DFT results

Q: What does DFT-PBEsol give for MgMnOSe [Pm]?
A: The largest single-site spin moment (m_max) is 4.068 μ_B.

Task: estimate the HSE03 result for Ga5PAs4 [R3m] (+1.5% biaxial strain in the (0001) plane).
Answer: theoretical smallest valence-to-conduction band gap at the same k-point 1.134 eV
In experiments on unstrained Ga5PAs4 (alloy, F-43m), the band gap is 1.62 eV (300 K).